DFT results

Compound & Space group & Case & Method & Remark & Result & experimental value \\
\hline
N-phase sodium niobate & - & - & DFT-r2SCAN & with a line 93% as strong at 266 cm⁻¹ & dominant Raman peak position (120–400 cm⁻¹ window) 234 cm⁻¹ & - \\
calcium vanadium oxide (CaV4O11) & No. 63 & window: 120 400 & DFT-r2SCAN & - & dominant Raman peak position (120–400 cm⁻¹ window) 166 cm⁻¹; scattering efficiency S of the strongest band at Raman shifts from 120 to 400 cm⁻¹ 634.2 10⁻⁹ per cm and steradian; combined scattering efficiency of all Raman peaks from 120 to 400 cm⁻¹ (longitudinal optical phonons omitted) 1403.2 10⁻⁹ per cm and steradian; fraction of the full spectrum's integrated Raman intensity due to the strongest line from 120 to 400 cm⁻¹ 23 %; highest Γ-point phonon frequency without LO–TO splitting 1077 cm⁻¹ & - \\
La4O7S3Si2 & No. 141 & - & DFT-r2SCAN & with a line 81% as strong at 121 cm⁻¹ & dominant Raman peak position (120–400 cm⁻¹ window) 341 cm⁻¹ & - \\
zirconia & No. 60 & - & DFT-r2SCAN & with a line 95% as strong at 353 cm⁻¹ & dominant Raman peak position (120–400 cm⁻¹ window) 251 cm⁻¹ & - \\
cubic La2O3 & Ia-3 & window: 120 400 & DFT-r2SCAN & - & dominant Raman peak position (120–400 cm⁻¹ window) 299 cm⁻¹; scattering efficiency S of the strongest band at Raman shifts from 120 to 400 cm⁻¹ 301.3 10⁻⁹ per cm and steradian; combined scattering efficiency of all Raman peaks from 120 to 400 cm⁻¹ (longitudinal optical phonons omitted) 538.1 10⁻⁹ per cm and steradian; fraction of the full spectrum's integrated Raman intensity due to the strongest line from 120 to 400 cm⁻¹ 51 %; highest Γ-point phonon frequency without LO–TO splitting 512 cm⁻¹ & La2O3 (P-3m1): highest zone-centre phonon = 408 cm⁻¹ (single crystal, Raman spectroscopy) \\
hafnium oxide & No. 61 & window: 120 400 & DFT-r2SCAN & with a line 94% as strong at 365 cm⁻¹ & dominant Raman peak position (120–400 cm⁻¹ window) 305 cm⁻¹ & - \\
Al2CsFI6 & No. 205 & window: 120 400 & DFT-r2SCAN & - & dominant Raman peak position (120–400 cm⁻¹ window) 147 cm⁻¹; scattering efficiency S of the strongest band at Raman shifts from 120 to 400 cm⁻¹ 221.9 10⁻⁹ per cm and steradian; combined scattering efficiency of all Raman peaks from 120 to 400 cm⁻¹ (longitudinal optical phonons omitted) 239.8 10⁻⁹ per cm and steradian; fraction of the full spectrum's integrated Raman intensity due to the strongest line from 120 to 400 cm⁻¹ 35 %; highest Γ-point phonon frequency without LO–TO splitting 613 cm⁻¹ & - \\